Simulation summary

We ran WC on MgSc2SnN4 [Pmm2] and found that its mean electron mass is 0.16 m_e.
We ran HSE06+D3 on C6H2F4O2 [P21/c] (at 1.5 gigapascals) and found that its longest distance from H to its first shell of neighbours is 0.986 Å and its change in volume is -8.034 %.
When TiV3Rh12 [Im-3m] is calculated with PET-MAD-S 1.6 (machine-learned potential), the energy of formation is -0.5 eV/atom.
When Zn2Al3GaTe8 [C2] is calculated with r²SCAN, the volume is 31 Å³/atom.
We ran LDA on CsAg2AuS2 [C2/c] (remark: doubtful: it includes the strain energy of another functional's geometry) and found that its energy of formation is -0.4 eV/atom.
We ran HSE06 on ZnHfO3 [R-3] (using the ZnTiO3 cell parameters) and found that its calculated band gap is 5.7 eV.
When W2Mo2S5Te3 [P3m1] (-2.4% uniaxial strain along [11-20], other dimensions held) is calculated with LDA (remark: doubtful: the gap is so narrow that the bands may be crossed or inverted), the calculated smallest direct gap is 0.894 eV.
When MnAu2 [I4/mmm] is calculated with PET-OMat-S (machine-learned potential), the elastic constant C44 is 58.39 GPa and the Poisson's ratio (Hill average) is 0.400.
We ran PBEsol on Cs5AuO2Te [P4/mmm] (under uniaxial strain of +1.5% in the [001] direction, other dimensions fixed) and found that its calculated band gap is 1.2 eV.
We ran HSE06 on Cu2CrGeSe4 [I-42m] and found that its net moment is 0.5 μB/atom.
When NiAg3 [P63/mmc] is calculated with SevenNet-l3i5 (machine-learned potential), the elastic constant C44 is 34.70 GPa, the Poisson's ratio (Hill average) is 0.353, the longitudinal speed of sound in a polycrystal is 4.269 km/s, the transverse speed of sound in a polycrystal is 2.035 km/s and the elastic Debye temperature is 268.9 K.
We ran PBEsol+DMFT on FePt3 [P4/mmm] (remark: not the ground state) and found that its largest lasting moment of a d shell in the paramagnet is 2.556 μB and its largest instantaneous moment of a d shell is 2.798 μB.
We ran r²SCAN on CrV2MoN4 [P-3m1] (+1% biaxial strain in the (0001) plane) and found that its strain normal to the (0001) plane is -0.412 %.
We ran GAM on RaO [P63mc] and found that its transverse speed of sound in a polycrystal is 1.226 km/s and its elastic Debye temperature is 132.8 K.
We ran LDA on Mn7Ni [Im-3m] and found that its density of states within about 0.2 eV of the Fermi level is 1.962 states/eV per atom, its spin polarisation near the Fermi level is 23.66 % and its largest spin moment on one atom is 0.396 μB.
When Mg2NiAu3Zn10 [Cm] is calculated with r²SCAN, the calculated band gap is 0.0 eV.
We ran r²SCAN on Sc4Ru3Pd [P4/mmm] and found that its density of states within about 0.4 eV of the Fermi level is 0.561 states/eV per atom.
We ran r²SCAN on LiMnAsO [Pmma] and found that its volume is 14 Å³/atom.
We ran SG4 on AgTaF6 [P42/mcm] and found that its volume is 15 Å³/atom. In the lab, it shows a volume of 14.98 Å³/atom (diffraction).
We ran EAM (force field) on Ta7Pt6 [R-3m] (-0.5% uniaxial strain along [11-20]) and found that its energy relative to the unstrained cell is 0.192 meV/atom and its uniaxial stress, positive in tension is -0.700 GPa.
We ran GLLB-SC on GaAl7P2As6 [Pm] ((100) biaxial strain, ε = +1%) and found that its calculated smallest direct gap is 2.345 eV.
We ran SCAN on chalcopyrite AgAlS2 and found that its calculated band gap is 2.4 eV. Measurements on AgAlS2 (I-42d) find a band gap of 3.19 eV (single crystal, 300 K, thermoreflectance).
When Mn2CuAl5 [Amm2] is calculated with SevenNet-l3i5 (machine-learned potential), the energy of formation is -0.2 eV/atom.
When TaSe2 [R-3m] is calculated with r2SCAN+D3(BJ), the energy of formation is -0.9 eV/atom.
We ran PBEsol on ZrW3O8 [Cm] and found that its calculated band gap is 0.0 eV.
When RuCoCu2Al6 [P3m1] is calculated with SevenNet-0 (machine-learned potential), the lowest optical phonon at the zone centre (negative if imaginary) is 68.03 cm⁻¹.
We ran PET-OMAD-S (machine-learned potential) on Pb4SSe2Te [Imma] (ordering with Imma symmetry, 46% of pairs unlike) and found that its volume is 29 Å³/atom.
We ran LDA on HfPd6Al [Amm2] and found that its density of states within about 0.4 eV of the Fermi level is 0.481 states/eV per atom.
We ran LDA on Au3Sn [Fm-3m] and found that its density of states within about 0.2 eV of the Fermi level is 0.209 states/eV per atom, its mean Fermi velocity is 10.93 10⁵ m/s, its elastic constant C11 is 127.7 GPa, its elastic constant C12 is 141.0 GPa and its elastic constant C44 is 25.88 GPa.
When CeAsSb [P4/nmm] is calculated with HSE06, the energy of formation is -1.1 eV/atom.
When IrCoAl2 [P4/mmm] ((001) biaxial strain, ε = +1%) is calculated with r2SCAN+SOC, the net moment is 0.1 μB/atom.
When SmNiSi [I41md] is calculated with HISS, the density of states within about 0.2 eV of the Fermi level is 0.482 states/eV per atom, the spin polarisation near the Fermi level is 9.04 % and the largest spin moment on one atom is 5.063 μB.